Calculated properties

Crystal, Symmetry, Case, Method, Result, lab value
In1 K1 O2, #160, at the lattice parameters of KScO₂, hybrid DFT (HSE06), calculated band-gap energy 4.12 eV, -
BaNi2Ga2, C2/m, -, hybrid DFT (HSE06), density of states within about 0.2 eV of the Fermi energy 0.452 states/eV per atom, -
B-tantala, -, -, hybrid DFT (HSE06), calculated minimum direct band gap 4.928 eV, "Ta2O5 (Amm2): band gap 4.0 eV (powder, diffuse reflectance)"
As1 P1 Ta2, #26, -, mBEEF, volume 16.4 Å³/atom, -
CsLiMgS2, I-4m2, -, DFT (PBEsol), harmonic average of the effective mass of holes over crystal directions 1.553 m_e; Hill shear modulus 17.98 GPa; VRH-averaged elastic modulus E 44.45 GPa; single-crystal elastic constant C11 65.38 GPa; single-crystal elastic constant C12 10.96 GPa, -
PtPdCd, C2/m, -, DFT (PBEsol), bulk modulus B 178 GPa, -
Cr1 Cu1 Ta2, #225, -, LAK, E_form 0.22 eV per atom, -
zinc oxide, #156, -, BEEF-vdW, volume 12.6 Å³/atom, "ZnO (P63mc): volume 11.90 Å³/atom (293 K, diffraction)"
Cu1 Ta8, #139, -, DFT (r2SCAN), lowest zone-centre optic mode frequency (negative when imaginary) 83.00 1/cm, -
LaAl2Si2, P-3m1, -, hybrid DFT (HSE06), volume 21.6 Å³/atom, -
Cu2 Ge1, #189, -, DFT (r2SCAN), volume 13.1 Å³/atom, -
Al3BP3As, Pmm2, +0.75% biaxial strain in the (001) plane, optB86b-vdW, strain energy 0.949 meV per atom; mean in-plane stress σ_∥ (positive = tensile) 1.089 GPa, -